orthorhombic LaScO$_3$ (No. 62), with r2SCAN cell and atomic positions by CAM-B3LYP → calculated band-gap energy 9.08 eV [expt.: band gap = 6.0 eV (onset of optical conductivity)]
IrSe$_2$ (No. 62), with r2SCAN cell and atomic positions by TASK → calculated band-gap energy 0.36 eV [expt.: optical gap = 1.0 eV (orthorhombic, polycrystal, p-type, approximate value)]
Na$_3$Sn$_2$ClF$_6$ (No. 167) by HSE06 hybrid DFT → calculated band-gap energy 4.38 eV [expt.: band gap = 3.88 eV (UV-vis-NIR diffuse reflectance)]
1T-FeI$_2$, cell and atomic positions from r²SCAN+U+rVV10 by CAM-B3LYP → calculated band-gap energy 5.23 eV